{"compound": "A15 V3Ir", "space_group": "Pm-3n", "method": "OFR2", "V/N [Å^3/atom]": 13.3, "experiment": "volume = 13.70 Å³/atom (diffraction)"}
{"compound": "AlB2-type VB2", "space_group": "P6/mmm", "method": "rVV10", "V/N [Å^3/atom]": 7.9, "experiment": "volume = 7.82 Å³/atom (diffraction)"}
{"compound": "L21 Pd2HfIn", "method": "DFT (r2SCAN)", "V/N [Å^3/atom]": 17.6}
{"compound": "Sr2Si5N8", "space_group": "Pmn21", "method": "rev-vdW-DF2", "V/N [Å^3/atom]": 12.2}
{"compound": "L12 ScRh3", "method": "revPBE+D3", "V/N [Å^3/atom]": 14.4, "experiment": "volume = 14.81 Å³/atom (diffraction)"}
{"compound": "potassium trihydrogen selenite (KH3Se2O6)", "space_group": "No. 60", "method": "LAK", "V/N [Å^3/atom]": 13.1}
{"compound": "chalcopyrite silver indium telluride", "method": "LAK", "V/N [Å^3/atom]": 36.5, "experiment": "volume = 33.02 Å³/atom (diffraction)"}
{"compound": "CASN (CaAlSiN3)", "space_group": "No. 9", "method": "rev-vdW-DF2", "V/N [Å^3/atom]": 11.8}
{"compound": "α-alane", "method": "hybrid DFT (HSE06)", "V/N [Å^3/atom]": 8.2, "experiment": "AlH3 (Pnnm): volume = 9.52 Å³/atom (293 K, diffraction)"}
{"compound": "Fe2CoGa", "space_group": "F-43m", "method": "RPBE", "V/N [Å^3/atom]": 12.2, "experiment": "Fe2CoGa (Fm-3m): volume = 11.99 Å³/atom (diffraction)"}
{"compound": "tetragonal tungsten disilicide", "method": "optB86b-vdW", "V/N [Å^3/atom]": 13.6, "experiment": "volume = 13.48 Å³/atom (diffraction)"}
{"compound": "HfAg", "space_group": "P4/nmm", "method": "HSE06+D3", "V/N [Å^3/atom]": 18.6}
{"compound": "lithium nitride (Li3N)", "space_group": "No. 191", "system": "r2SCAN-optimized structure", "method": "AFQMC", "remark": "in a supercell of 24 atoms, carried to the infinite crystal by the RPA", "V/N [Å^3/atom]": 11.1, "experiment": "volume = 11.36 Å³/atom (diffraction)"}
{"compound": "brown phase BaNd2CuO5", "method": "PBE0", "V/N [Å^3/atom]": 14.6, "experiment": "volume = 14.49 Å³/atom (diffraction)"}
{"compound": "zinc chromite (ZnCr2O4)", "space_group": "No. 227", "method": "r2SCANh", "V/N [Å^3/atom]": 10.2, "experiment": "volume = 10.32 Å³/atom (298 K, diffraction)"}
{"compound": "B2 ScRh", "method": "optB88-vdW", "V/N [Å^3/atom]": 16.6, "experiment": "volume = 16.45 Å³/atom (diffraction)"}
{"compound": "InSb2Se4Br", "space_group": "C2/m", "method": "vdW-DF-cx", "V/N [Å^3/atom]": 27.1, "experiment": "volume = 27.35 Å³/atom (293 K, diffraction)"}
{"compound": "tetragonal CsPb2Br5", "method": "vdW-DF-cx", "V/N [Å^3/atom]": 33.1}
{"compound": "YAG (yttrium aluminum garnet)", "space_group": "No. 230", "method": "revPBE+D3", "V/N [Å^3/atom]": 10.9, "experiment": "volume = 10.77 Å³/atom (293 K, diffraction)"}
{"compound": "YNiGe3", "space_group": "Cmmm", "method": "rev-vdW-DF2", "V/N [Å^3/atom]": 17.9}
{"compound": "NaCrSi2O6 pyroxene", "method": "rVV10", "V/N [Å^3/atom]": 10.8, "experiment": "volume = 10.50 Å³/atom (297 K, diffraction)"}
{"compound": "NaSi3BO8", "space_group": "No. 2", "method": "r2SCAN+rVV10", "V/N [Å^3/atom]": 11.1, "experiment": "volume = 11.33 Å³/atom (diffraction)"}
{"compound": "KAg11V4O16", "space_group": "No. 61", "method": "r2SCAN+D3", "V/N [Å^3/atom]": 13.9}
{"compound": "ferroelectric LiTaO3", "space_group": "R3c", "method": "rVV10", "V/N [Å^3/atom]": 10.8, "experiment": "volume = 10.57 Å³/atom (293 K, diffraction)"}
{"compound": "chalcopyrite copper aluminum telluride", "method": "rVV10", "V/N [Å^3/atom]": 28.6}
{"compound": "K3Cr2P3S12", "space_group": "No. 14", "method": "PBE+D3", "remark": "it relaxed far from the starting structure", "V/N [Å^3/atom]": 25.0, "experiment": "volume = 25.68 Å³/atom (diffraction)"}
{"compound": "spinel MnFe2O4", "space_group": "Fd-3m", "method": "HSE06+D3", "remark": "D3 may have made this false", "V/N [Å^3/atom]": 10.8, "experiment": "volume = 10.96 Å³/atom (diffraction)"}
{"compound": "strontium aluminum niobate (Sr2AlNbO6)", "space_group": "No. 225", "method": "PBE+D3", "V/N [Å^3/atom]": 11.8}
{"compound": "half-Heusler TiPtSn", "space_group": "F-43m", "method": "DFT-PBEsol", "V/N [Å^3/atom]": 19.4, "experiment": "volume = 19.48 Å³/atom (diffraction)"}
{"compound": "aluminium oxychloride (AlOCl)", "space_group": "No. 59", "method": "BEEF-vdW", "V/N [Å^3/atom]": 15.9, "experiment": "volume = 16.71 Å³/atom (diffraction)"}
{"compound": "strontium metatantalate (SrTa2O6)", "space_group": "No. 62", "method": "hybrid DFT (HSE06)", "V/N [Å^3/atom]": 13.2, "experiment": "volume = 13.12 Å³/atom (diffraction)"}
{"compound": "chalcopyrite copper gallium telluride", "space_group": "No. 122", "method": "hybrid DFT (HSE06)", "V/N [Å^3/atom]": 27.6}